First-principles data

Calculations on ordered PdGe₀.₂₅Si₀.₇₅ (Pm, No. 6) with PET-OMat-S (machine-learned potential) (remark: without LO-TO splitting) yield a highest zone-center phonon of 351 cm⁻¹.
Calculations on the copper indium gallium oxide Cu₂InGaO₄ (P3̄m1, No. 164) with AM05 (remark: without LO-TO splitting) yield a highest zone-center phonon of 719 cm⁻¹.
Calculations on Mg₅S₂Se₂Te (I4̄m2, No. 119) with GGA-PBE (remark: without LO-TO splitting) yield a highest zone-center phonon of 344 cm⁻¹.
With GGA-PBE, we obtain for 2H-GaAs (+3.6% uniaxial strain along [11-20]) (remark: without LO-TO splitting) a highest zone-center phonon of 252 cm⁻¹. When GaAs (P63mc) is measured, the highest zone-centre phonon is 267 cm⁻¹ (nanostructure, Raman scattering at room temperature).
Calculations on the lithium magnesium antimonide Li₂MgSb (P4/mmm, No. 123) (on the lattice of Li2MgBi) with PET-OMAD-S (machine-learned potential) (remark: without LO-TO splitting) yield a highest zone-center phonon of 297 cm⁻¹.
With GGA-PBEsol, we obtain for W2GeSi3 (Cmmm) (-2% uniaxial strain along [100]) (remark: without LO-TO splitting) a highest zone-center phonon of 442 cm⁻¹.
Calculations on HfZr2SiO8 (P-4m2) with MACE-MPA-0 (machine-learned potential) (remark: without LO-TO splitting) yield a highest zone-center phonon of 704 cm⁻¹.
With GGA-PBEsol, we obtain for SnSi5C6 (P31m) (remark: without LO-TO splitting) a highest zone-center phonon of 862 cm⁻¹.
Calculations on B₆N₅Sb (Cm, No. 8) with GFN1-xTB (tight binding) (remark: without LO-TO splitting) yield a highest zone-center phonon of 1060 cm⁻¹.
Calculations on the tantalum arsenide TaAs₂ (I4/mmm, No. 139) with MACE-MPA-0 (machine-learned potential) (remark: without LO-TO splitting) yield a highest zone-center phonon of 200 cm⁻¹. Experimentally, TaAs2 (C2/m) has a highest zone-centre phonon of 286 cm⁻¹ (by Raman scattering, on a single crystal).
Calculations on CuInF4 (C2/m) (-2.4% biaxial strain in the (001) plane, other dimensions held) with PBE+D3(BJ) (remark: doubtful; without LO-TO splitting) yield a highest zone-center phonon of 429 cm⁻¹.
With GGA-PBEsol, we obtain for ordered CdS₀.₅Se₀.₅ (P4/mmm, No. 123) (remark: without LO-TO splitting) a highest zone-center phonon of 199 cm⁻¹.
With GGA-PBEsol, we obtain for quartz (SiO₂) (P3₁21, No. 152) (remark: without LO-TO splitting) a highest zone-center phonon of 1140 cm⁻¹. When it is measured, the highest zone-centre phonon is 1157 cm⁻¹ (1.5 K, infrared reflectivity fit).
Calculations on 2H-CuInO2 (P63/mmc) (+1% uniaxial strain along [0001]) with PET-OMAD-S (machine-learned potential) (remark: without LO-TO splitting) yield a highest zone-center phonon of 689 cm⁻¹. Experiment gives unstrained CuInO2 (3-layer polytype, R-3m) a highest zone-centre phonon of 678 cm⁻¹ (powder, Raman).
With MACE-MPA-0+D3(BJ) (machine-learned potential), we obtain for KNO2 (Imm2) (remark: without LO-TO splitting) a highest zone-center phonon of 1301 cm⁻¹.
With PET-OMat-S (machine-learned potential), we obtain for the Ni-Au-Cu-In compound NiAuCu₂In₂ (P6̄m2, No. 187) (remark: without LO-TO splitting) a highest zone-center phonon of 193 cm⁻¹.